compound, space group, case, functional, remark, result, expt.
PbSr3S4, P4/mmm, on the lattice of BaSr3S4, DFT-PBEsol, -, calculated smallest direct gap 1.377 eV, -
orthorhombic HfTiCoNi, "Amm2, No. 38", in the HfZrCoNi lattice, DFT-PBEsol, -, density of states within about 0.2 eV of the Fermi level 0.938 states/eV per atom; mean Fermi velocity 2.535 10⁵ m/s, -
hexagonal PbHOBr, "P6_3mc, No. 186", -, SevenNet-l3i5 (machine-learned potential), -, energy of formation -1.07 eV/atom, -
tetragonal Ti4TaRu3Al2, "P4mm, No. 99", -, MACE-MPA-0 (machine-learned potential), -, shear modulus (Hill average) 60.31 GPa; Young's modulus (Hill average) 160.1 GPa; elastic constant C11 271.5 GPa; elastic constant C12 112.9 GPa; elastic constant C13 130.3 GPa; elastic constant C33 154.3 GPa, -
orthorhombic Al2ZrO5, "Cmcm, No. 63", -0.5% isotropic strain within the (001) plane, DFT (r2SCAN), without LO-TO splitting, top optical phonon 861 cm-1, -
C40 CrSi2, "P6_222, No. 180", -, DFT (r2SCAN), -, lowest optical phonon at the zone centre (negative if imaginary) 210.6 cm⁻¹; mean lattice thermal conductivity at 300 K 27.02 W/(m K); lattice thermal conductivity across the c axis at 300 K 24.14 W/(m K); lattice thermal conductivity along the c axis at 300 K 32.79 W/(m K); mean lattice thermal conductivity at 300 K with a single isotope of each element 28.77 W/(m K), "thermal conductivity = 10.9 W/(m K) (300 K), thermal conductivity = 10.5 W/(m K) (single crystal, in the basal plane, 300 K, less the electrons' part), thermal conductivity = 14.5 W/(m K) (single crystal, along c, 300 K, less the electrons' part)"
orthorhombic HfZr4, "Immm, No. 71", -1% isotropic strain within the (010) plane, DFT (r2SCAN), -, lattice constant a 3.102 Å; lattice constant b 5.109 Å; lattice constant c 14.26 Å; density 7.984 g/cm³; mean distance to the nearest neighbour 2.943 Å; shortest distance from Zr to its first shell of neighbours 2.867 Å, -
rock-salt GaTe, Fm-3m, -2% uniaxial strain along [111], hybrid DFT (HSE06), without LO-TO splitting, top optical phonon 81 cm-1, "unstrained GaTe (monoclinic layered, C2/m): highest zone-centre phonon = 283 cm⁻¹ (single crystal, 300 K, micro-Raman)"
hcp Ag, P63/mmc, "+2% biaxial strain in the (11-20) plane, other dimensions held", DFT-PBEsol, -, calculated band gap 0.00 eV, "unstrained Ag (phase not stated): band gap = 0 eV (a metal, no gap)"
monoclinic TaRuCoPt, "P2/m, No. 10", -, DFT-PBEsol, -, density of states within about 0.4 eV of the Fermi level 0.773 states/eV per atom; highest zone-centre vibration of the computed cell 251.8 cm⁻¹, -
orthorhombic TiWGe4, "F222, No. 22", -, PET-OMAD-S (machine-learned potential), -, energy of formation -0.25 eV/atom, -
TiIr2Al, Fm-3m, -, DFT-PBEsol, -, volume 14.1 Å³/atom, -
Ta2O5, Cmmm, -, DFT (r2SCAN), -, lattice constant a 3.838 Å; lattice constant b 13.03 Å; lattice constant c 3.858 Å; density 7.604 g/cm³; mean distance to the nearest neighbour 1.933 Å; shortest distance from Ta to its first shell of neighbours 1.899 Å, Ta2O5 (rhombic): density = 8.2 g/cm³
tetragonal AlRh, "I4_1/amd, No. 141", -, PET-OMAD-S (machine-learned potential), -, volume 13.6 Å³/atom, -
tetragonal YMoGe, "P4/nmm, No. 129", -, hybrid DFT (HSE06), doubtful, lowest optical phonon at the zone centre (negative if imaginary) 107.8 cm⁻¹, -
trigonal Sr3As2, "P-3m1, No. 164", -, WC, doubtful: it relaxed to a cell whose proportions differ from the given one's by over 8%, lowest optical phonon at the zone centre (negative if imaginary) 84.35 cm⁻¹, -
monoclinic Mg2Nb2Se7, "C2/m, No. 12", -, r²SCAN+rVV10, -, mean electron mass 0.34 m_e, -
hexagonal Ti3Ir2CoAl3, "P-62m, No. 189", -, PBEsol+SOC, -, "density of states within about 0.2 eV of the Fermi level 0.498 states/eV per atom; largest spin moment on one atom 0.382 μB; largest orbital moment on one atom, in size 0.007 μB", -
orthorhombic CaIr2Ge2, "Fmmm, No. 69", -, hybrid DFT (HSE06), -, volume 17.9 Å³/atom, -
L12 TaRh3, Pm-3m, -2.4% uniaxial strain along [001], hybrid DFT (HSE06), without LO-TO splitting, top optical phonon 254 cm-1, -
monoclinic BF2, "P2_1/c, No. 14", -, rVV10, -, calculated smallest direct gap 4.879 eV, -
AlB2N3, P63mc, at 12 GPa, DFT (r2SCAN), -, volume 7.1 Å³/atom, -
tetragonal Ag5BrI4, "I4/mmm, No. 139", "+2% (110) biaxial strain, out-of-plane dimension fixed", DSH+SOC, -, calculated band gap 2.39 eV, -
tetragonal InAl3P2As2, "P-4m2, No. 115", +2% uniaxial deformation along [110], PET-OMAD-S (machine-learned potential), -, "energy relative to the unstrained cell 1.862 meV/atom; uniaxial stress, positive in tension 1.334 GPa", -